Computed values

In3AlO6 [Cm]
functional: PBEsol
atomic volume: 12.7 A^3/atom

YSc₂AlN₄ (yttrium scandium aluminum nitride) [R3m]
functional: r²SCAN
atomic volume: 11.4 A^3/atom

In3GaP4 [P-43m]
functional: LDA
atomic volume: 23.4 A^3/atom

HfSSe [P3m1], (0001) in-plane biaxial strain of -3.6%
functional: MACE-MPA-0+D3(BJ) (machine-learned potential)
atomic volume: 21.5 A^3/atom

Ga2PN [P-4m2], at 2 GPa
functional: PBEsol
atomic volume: 15.1 A^3/atom

praseodymium(III) oxide [P3̄m1], uniaxial strain ε = +1% along [0001]
functional: PBEsol
atomic volume: 14.6 A^3/atom
lab value: unstrained Pr2O3 (P321): volume 15.40 Å³/atom (diffraction)

Al₃As₂Sb [P3m1], (101̄0) in-plane biaxial strain of +1.5%
functional: LDA
atomic volume: 24.8 A^3/atom

intermetallic RuAl₃ [R3̄m]
functional: r²SCAN
atomic volume: 15.0 A^3/atom

lanthanum aluminate [Imma]
functional: PBE
atomic volume: 11.1 A^3/atom
lab value: LaAlO3 (Pm-3m): volume 11.11 Å³/atom (diffraction)

WTiV₂O₈ (tungsten titanium vanadium oxide) [P2/m]
functional: PET-OMat-S (machine-learned potential)
atomic volume: 11.1 A^3/atom

Mg₃ScGaO₆ (magnesium scandium gallium oxide) [R3m]
functional: PBEsol
atomic volume: 11.5 A^3/atom

Na₂PbSnO₄ (sodium lead tin oxide) [P6̄m2], 10 GPa
functional: PBE
atomic volume: 14.7 A^3/atom

LiErV [P63mc]
functional: PBE
atomic volume: 21.1 A^3/atom

intermetallic Zr₅Sn₃ [P6₃/mcm]
functional: r²SCAN
atomic volume: 22.8 A^3/atom

intermetallic TlAlBi₂ [P4/mmm]
functional: PET-OMAD-S (machine-learned potential)
atomic volume: 27.4 A^3/atom

Hf₂Ti₅IrSi₈ (hafnium titanium iridium silicide) [Pm], (010) in-plane biaxial strain of +1.2%
functional: r²SCAN
atomic volume: 15.3 A^3/atom

SnGe [F-43m], at 4.5 GPa
functional: GFN1-xTB (tight binding)
atomic volume: 26.6 A^3/atom

LiFeS₂O₈ [C2/m]
functional: MACE-MPA-0 (machine-learned potential)
atomic volume: 12.5 A^3/atom

CaSrRu₂O₆ (calcium strontium ruthenium oxide) [Imm2]
functional: PBE
atomic volume: 12.1 A^3/atom

CoNiO₂ (cobalt nickel oxide) [P2/m], (010) in-plane biaxial strain of -3%
functional: CHGNet 0.3.0 (machine-learned potential)
atomic volume: 9.4 A^3/atom

Cd2STe [P3m1], +1% biaxial strain in the (0001) plane
functional: LDA
atomic volume: 29.1 A^3/atom

SnSi₃CGe₃ [Cm], (010) in-plane biaxial strain of +0.75%
functional: PBEsol
atomic volume: 19.6 A^3/atom

LaScIn₂O₆ (lanthanum scandium indium oxide) [P3̄m1]
functional: PBEsol
atomic volume: 14.2 A^3/atom

In₅Ga₂N₇ (indium gallium nitride) [R3m]
functional: PET-OMat-S (machine-learned potential)
atomic volume: 14.9 A^3/atom

Zr2SiPb [Pmn21]
functional: PBE+rVV10L
atomic volume: 21.3 A^3/atom

alpha-sodium azide, 3 GPa
functional: rev-vdW-DF2
atomic volume: 12.7 A^3/atom

SiGe [P3̄m1], (112̄0) in-plane biaxial strain of +2.4%
functional: BLYP
atomic volume: 24.5 A^3/atom

PbMgS₂ (lead magnesium sulfide) [P3m1]
functional: LDA
atomic volume: 27.5 A^3/atom

LuSiGeNbO₈ [I4̄m2], 4 GPa
functional: PET-OMAD-S (machine-learned potential)
atomic volume: 11.1 A^3/atom

Al₄As₃Sb [Amm2]
functional: PET-OMat-S (machine-learned potential)
atomic volume: 25.2 A^3/atom

TiSnS₃Se [P3m1]
functional: LDA
atomic volume: 20.3 A^3/atom

TiCoGe (titanium cobalt germanide) [P6̄2m], (112̄0) in-plane biaxial strain of -1.2%
functional: PET-OMat-S (machine-learned potential)
atomic volume: 13.6 A^3/atom